DFT results

altaite (lead(II) telluride) by revTPSS -> TO phonon at Γ 43.5 cm⁻¹ [expt.: zone-centre TO phonon 32 cm⁻¹]
C15 YFe2 (Fd-3m) by LAK -> volume 18.3 Å³ per atom
MgCr2O4 (Fd-3m) by r²SCAN0 -> calculated least direct gap 6.33 eV [expt.: MgCr2O4 (Fd-3m): optical gap 1.95 eV (nanostructure, diffuse reflectance)]
NbAu₂ (P6/mmm, hexagonal) by PBEsol -> formation energy -0.20 eV per atom
Na₂ZnGe₂Se₆ (I4/mcm, tetragonal) by PBE+D3 -> lattice constant a 7.665 Å, lattice constant c 18.680 Å [expt.: a = 7.757, c = 18.734 Å (293 K, diffraction)]
wolframite-type magnesium tungsten oxide (P2/c, monoclinic) by PBEsol -> volume 10.9 Å³ per atom [expt.: volume 11.00 Å³/atom (diffraction)]
triclinic silver dimolybdate by revPBE+D3 (remark: of the electrons alone, at long wavelengths) -> refractive index 2.42, birefringence 0.304
caesium carbonate (Cs₂CO₃) (P2₁/c, monoclinic) by HSEsol -> volume 20.5 Å³ per atom [expt.: volume 21.21 Å³/atom (diffraction)]
CsPbI₂Br (Pnma, orthorhombic) by PBEsol -> formation energy -1.10 eV per atom
Cr (Im-3m) by HSE06+D3 -> volume 13.4 Å³ per atom [expt.: volume 11.99 Å³/atom (diffraction)]
Heusler Co2MnSi (Fm-3m) by BLYP -> spin moment of Co 1.06 μB, spin moment of Mn 2.94 μB [expt.: ordered moment 0.75 μB (Heusler, for Co), ordered moment 3.6 μB (L21, for Mn)]
hcp zirconium by LDA -> longitudinal speed of sound 4.52 km/s, transverse speed of sound 2.03 km/s, Debye temperature 243 K [expt.: longitudinal speed of sound 4.698 km/s (polycrystal, ultrasonic interferometry), transverse speed of sound 2.3 km/s, Debye temperature 289 K (hcp)]
spinel-type potassium tetracyanocadmate by HSE06+D3 -> bulk modulus 17 GPa
K₂Ca(CO₃)₂ (R3̄m, rhombohedral) by vdW-DF-cx -> calculated least direct gap 4.54 eV
orthorhombic germanium monoselenide by r²SCAN0 -> volume 24.6 Å³ per atom [expt.: volume 22.57 Å³/atom (diffraction)]
delafossite CuInO2 (R-3m) by RPBE (remark: without LO-TO splitting) -> highest zone-center phonon frequency 603 cm⁻¹ [expt.: highest zone-centre phonon 678 cm⁻¹ (3-layer polytype, powder, Raman)]
wurtz-stannite AgCd₂GaS₄ by revTPSS -> lattice constant a 8.206 Å, lattice constant b 6.953 Å, lattice constant c 6.638 Å [expt.: a = 8.139, b = 6.939, c = 6.601 Å (293 K, diffraction, on the paper's own axes)]
orthorhombic lanthanum scandate (Pnma, orthorhombic) by r²SCAN+rVV10 -> cohesive energy 7.30 eV per atom
zinc-blende BeSe (F-43m) by BEEF-vdW -> lattice constant a 5.197 Å [expt.: a = 5.13 Å (sphalerite)]
CsCl-type iron monoaluminide by r2SCAN -> formation energy -0.20 eV per atom [expt.: formation enthalpy -51.1 kJ/mol (298 K)]
kyawthuite (bismuth antimonate) (C2/c, monoclinic) by rVV10 (remark: without LO-TO splitting) -> highest zone-center phonon frequency 689 cm⁻¹ [expt.: highest zone-centre phonon 783 cm⁻¹ (powder, Raman)]
pyrochlore neodymium zirconate by BLYP -> volume 14.6 Å³ per atom [expt.: volume 13.86 Å³/atom (diffraction)]
BaCuSF (P4/nmm) by r2SCAN -> formation energy -2.29 eV per atom
antifluorite Be2B (Fm-3m) by vdW-DF-cx -> bulk modulus 142 GPa [expt.: bulk modulus 126 GPa (ceramic, ultrasonic velocity)]
rhombohedral silver tantalate (R3c, rhombohedral) by r2SCAN -> formation energy -2.24 eV per atom
In2Te3 (Imm2), on the r2SCAN+rVV10 structure by r²SCAN+rVV10 with independent particles and HSE06's gap, where absorption reaches 1 per μm -> calculated optical gap 1.31 eV [expt.: In2Te3 (α, F-43m): band gap 1.2 eV (0 K)]
Th₃Si₂ (P4/mbm, tetragonal) by LDA -> volume 24.3 Å³ per atom [expt.: volume 25.50 Å³/atom (diffraction)]
sodium trihydrogen selenite (NaH₃Se₂O₆) (P2₁/c, monoclinic) by HSE06 -> lattice constant a 5.848 Å, lattice constant b 5.098 Å, lattice constant c 11.577 Å, cell angle β 117.68 degrees
NdPO4 (P21/c) by HSE06 -> isotropic shear modulus 59.8 GPa, isotropic Young's modulus 154 GPa, isotropic Poisson's ratio 0.288, elastic constant C11 258 GPa, elastic constant C12 72.7 GPa, elastic constant C13 78.2 GPa [expt.: shear modulus 61 GPa (polycrystal), Young's modulus 164 GPa (polycrystal)]
LaAuSb₂ (P4/nmm, tetragonal) by SCAN -> formation energy -0.88 eV per atom
PrRu₄P₁₂ (Im3̄, cubic) by PBEsol -> elastic constant C33 318 GPa, elastic constant C44 106 GPa, elastic constant C66 106 GPa
cubic rubidium tetrahydroborate (F4̄3m, cubic) by r²SCAN+rVV10 -> bulk modulus 16 GPa [expt.: RbBH4 (Fm-3m): bulk modulus 14.5 GPa]